NaLa(SO4)2·H2O (P3121): theory against experiment

### Volume
| source | value | notes |
|---|---|---|
| DFT-r2SCAN | 12.48 Å³/atom | calculated |
| measured | 12.41 Å³/atom | 296 K, diffraction |